Calculated properties

Within LDA, the yttrium cobalt silicide YCo₂Si₂ (I4/mmm) is found to have a volume per atom of 14 A^3/atom.
Experimentally, TiB2 (P6/mmm) has a volume of 8.59 Å³/atom (diffraction). AlB2-type TiB2 (P6/mmm) was studied in r²SCAN, where its volume per atom equals 9 A^3/atom.
Experimentally, SrO (Fm-3m) has a volume of 14.99 Å³/atom (diffraction). Within GGA-PBE, rock-salt strontium oxide (Fm-3m) is found to have a volume per atom of 18 A^3/atom.
Experimentally, unstrained La (Fm-3m) has a volume of 37.13 Å³/atom (diffraction). Within r²SCAN, fcc lanthanum (Fm-3m) ((001)-plane biaxial strain: +1%) is found to have a volume per atom of 37 A^3/atom.
Measurements on unstrained SnO2 (P42/mnm) find a volume of 11.97 Å³/atom (diffraction). Within rigid-ion Morse (force field), rutile tin dioxide (P4₂/mnm) ((001)-plane biaxial strain: -1%) is found to have a volume per atom of 12 A^3/atom.
Measurements on Pt (Fm-3m) find a volume of 15.09 Å³/atom (diffraction). Within GFN1-xTB (tight binding), Pt (Fm-3m) is found to have a volume per atom of 17 A^3/atom.
In experiments on Ti3Al (P63/mmc), the volume is 16.72 Å³/atom (300 K, diffraction). L12 Ti3Al (Pm-3m) was studied in PET-OMAD-S (machine-learned potential), where its volume per atom equals 16 A^3/atom.
As measured, SiC (P63mc) has a volume of 10.36 Å³/atom (6-layer polytype, diffraction). moissanite-6H (silicon carbide) was studied in GFN1-xTB (tight binding), where its volume per atom equals 11 A^3/atom.